Experiment gives CaAgAs (P-62m) a = 7.204, c = 4.27 Å (hexagonal P-62m, powder XRD). With PBEsol, we obtain for hexagonal CaAgAs [P-62m] a lattice constant a of 7.104 Å, a lattice constant c of 4.251 Å, a density of 5.976 g/cm³, a mean distance to the nearest neighbour of 2.797 Å and a mean distance from As to its 9 nearest neighbours of 2.886 Å. Calculations on Co substituting for Cr in AgCrZrSe4 [P2/m] (1 in 4) with PBE yield a lattice constant a of 6.380 Å, a lattice constant b of 3.741 Å, a lattice constant c of 6.876 Å, a mean distance from the doped site to its 6 nearest neighbours of 2.490 Å and a change in volume per atom of -0.577 %.